With the Bethe-Salpeter equation (on r²SCAN's bands), we obtain for ReTl2NCl4 (P4mm) a BSE binding energy of the lowest singlet exciton of 1.144 eV and an E(S1) − E(T1) of 401.7 meV. With r²SCAN+rVV10, we obtain for lanthanum indium boride (La3InB) (Pm-3m) a formation energy of -0.26 eV atom⁻¹. Calculations on Ta2Se3S3 (Pm) with vdW-DF3-opt2 yield a formation energy of -0.77 eV atom⁻¹. Calculations on LiZr3P4 (I4/mmm) with PBEsol yield a magnetic moment of 0.00 Bohr magnetons per atom. With rev-vdW-DF2, we obtain for Na3HO (R3c) a magnetic moment of 0.00 Bohr magnetons per atom. Calculations on IrSr2SiC6 (P-6m2) with PBEsol yield a volume of 14.5 Å³ per atom. Calculations on Rb5NO6H4 (P1) with HSE06+D3 yield a magnetic moment of 0.00 Bohr magnetons per atom. Calculations on sodium yttrium indium oxide (Na3YIn2O6) (C2/m) (temperature: 300, carriers: electrons, doping: 19) with AMSET in r²SCAN with spin-orbit coupling yield an AMSET electron drift mobility at T = 300 K of 110 cm2/V·s, an n-type Seebeck coefficient S (10¹⁹ cm⁻³, 300 K, AMSET) of -140 μV K⁻¹ and a maximum n-type power factor at 300 K (AMSET) of 3.3 μW/(cm K²). With r2SCAN, we obtain for SnLiAsTe (Pca21) a formation energy of -0.49 eV atom⁻¹. With r2SCAN, we obtain for copper magnesium sulfide (Cu2MgS2) (P-3m1) a high-frequency dielectric constant ε∞ (r2SCAN) of 7.46. With r²SCAN, with a core hole, we obtain for actinium nickel antimonide (AcNi2Sb2) (P4/nmm) (element: Ni) an average Ni 2p3/2 core-electron binding energy (CEBE) in the core-hole approach of 852.22 eV and a largest Ni 2p3/2 core-level shift between any two sites of 0.45 eV. With r2SCAN, we obtain for the Zr-Ru-Bi compound ZrRuBi (F-43m) a volumetric mass density of 10.05 g cm⁻³, an energy relative to the most stable decomposition products of 123 meV/atom, a cohesive energy of the solid of 5.11 eV atom⁻¹ and a DOS at the Fermi level of 1.28 per eV per atom. Calculations on BaBC4N4 (C2/m) with r2SCAN yield a volumetric mass density of 2.46 g cm⁻³, an energy relative to the most stable decomposition products of 540 meV/atom and a cohesive energy of the solid of 5.90 eV atom⁻¹. Calculations on NbV2O10P (P4/n) with r²SCAN+rVV10 yield a formation energy of -2.61 eV atom⁻¹. With PBE, we obtain for cesium potassium phosphide (CsKP3) (Fmmm) a volume of 32.6 Å³ per atom. With r2SCAN, we obtain for Cd3IBr5 (Pmn21) a volume of 31.8 Å³ per atom. Calculations on BaSn(BO3)2 (P312) with r2SCAN yield a volume of 13.0 Å³ per atom. With r2SCAN, we obtain for lithium beryllium antimonide (LiBeSb) (F-43m) a Fröhlich coupling constant for electrons of 0.23, a binding energy of the large electron polaron of 9.2 meV, a Fröhlich polaron coupling constant αh of valence-band holes of 0.20, a hole Fröhlich polaron binding energy E_pol of 8.3 meV, an optical dielectric constant entering the Fröhlich polaron model of 11.50 and a zero-frequency permittivity ε(0) used in polaron modelling of 14.7. With r2SCAN, we obtain for MgLa2Si2Te2 (P3m1) a formation energy of -1.08 eV atom⁻¹. Calculations on the Hf-Ti-Os compound HfTi2Os3 (P4/mmm) with r2SCAN yield a volume of 15.5 Å³ per atom. With r2SCAN, we obtain for RbI2 (P-1) a volume of 48.4 Å³ per atom. Calculations on the Pd-Zn-Al compound Pd4ZnAl3 (Im-3m) with r2SCAN yield an α_sol (flat surface) of 23 %, a plasmonic figure of merit −ε′/ε″ at 633 nm of 4.02, a reflectivity R(λ = 633 nm) of 86 % and a light transmittance τv of a layer of thickness 10 nm under daylight illumination of 68 %. Experiment gives WB2 (P63/mmc) a volume of 8.91 Å³/atom (diffraction). Calculations on hP12-WB2 with r2SCAN yield a volume of 9.1 Å³ per atom. Calculations on palladium tantalum sulfide (PdTa2S6) (C2/m) with r²SCAN+rVV10, from the Fermi surface yield an average unscreened plasma frequency of 0.80 eV. With r2SCAN, we obtain for Sc3Ru3SiAs2 (P-62m) a min. plasma freq. over all directions of 1.06 eV, a highest Drude plasma frequency along any direction of 6.29 eV, an rms Fermi velocity of 5.83 10⁵ m/s, a bulk resistivity times mean free path, ρ0λ of 21.5 10⁻¹⁶ Ω m², a ρλ along the best axis of 7.8 10⁻¹⁶ Ω m² and a resistivity–mean free path product along the least favorable axis of 173.5 10⁻¹⁶ Ω m². With at 0 K, r²SCAN, we obtain for CsSnCO3F (Cm) a max. clamped EO coefficient rij of 8.55 pm/V, a maximum clamped electro-optic figure of merit n³r of 41.8 pm/V and a highest ratio of constant-strain n³r to relative permittivity along the field of 5.27 pm/V. Calculations on platinum gallium germanide (PtGaGe) (F-43m) with PBEsol yield a volumetric mass density of 10.62 g cm⁻³ and a DOS at the Fermi level of 0.33 per eV per atom. In the lab, YTaO4 (C2/c) shows a band gap of 5.0 eV (transmittance). In the lab, YTaO4 (M' monoclinic, P2/c) shows a density of 7.55 g/cm³ (lightly doped phosphor). Calculations on M'-YTaO4 (P2/c) with HSE06 yield a theoretical direct gap Eg^dir of 6.15 eV, a volumetric mass density of 7.53 g cm⁻³ and an energy relative to the most stable decomposition products of -61 meV/atom. Calculations on indium aluminum fluoride (In3AlF6) (Pnnm) with r2SCAN yield a volume of 17.1 Å³ per atom. Calculations on ScSbSi2Te6 (R3) with r2SCAN yield an average electron effective mass of 1.39 m_e. Calculations on BeWO4 (F-43m) with r2SCAN (remark: without LO-TO splitting) yield a highest phonon wavenumber at q = 0 (without LO–TO splitting) of 1096 cm^-1. With G0W0 from r²SCAN (with r²SCAN's spin-orbit coupling added), we obtain for lithium cadmium phosphide (Li4CdP2) (R3m) a theoretical G0W0+SOC direct band gap of 2.02 eV and a theoretical difference between the direct and fundamental band gaps (G0W0+SOC) of 0.00 eV.